First-principles data

According to HSE, actinium oxyfluoride (P4/nmm, No. 129) has a ΔH_f of -3.97 eV per atom.
According to GGA-PBE, Zn3Ga2Te2O12 (C2) has a total magnetic moment per atom of 0.00 Bohr magnetons per atom.
According to r2SCAN+U, LiMn2O4 (P2/m) has a ΔH_f of -2.02 eV per atom. When LiMn2O4 (Fd-3m) is measured, the formation enthalpy is -1381 kJ/mol (298 K).
According to r²SCAN, sodium copper sulfide (Na2Cu5S5) (P3m1, No. 156) has a cell volume per atom of 17.3 A^3/atom.